Computed values

formula	space group	experiment	theory	result
FeBr2 (iron bromide)	No. 12	FeBr2 (CdI2-type, P-3m1): ordered moment = 4.4 μB (for Fe); FeBr2 (P-3m1): saturation moment per atom = 1.416 μB (in a saturating field, 4.2 K, magnetization above the metamagnetic transition at 3.15 T)	r²SCAN+U+rVV10	largest atomic magnetic moment 3.64 μB; saturation magnetisation μ_0M_s 0.00 T; magnetic energy difference ΔE = E_other − E_FM (lowest-energy other order) -1 meV per magnetic atom
Zr-Ga compound Zr5Ga3	No. 193	-	r²SCAN	largest atomic magnetic moment 0.24 μB; saturation magnetisation μ_0M_s 0.09 T; magnitude of the spin polarization at the Fermi level 13 %; magnetic energy difference ΔE = E_other − E_FM (lowest-energy other order) 5 meV per magnetic atom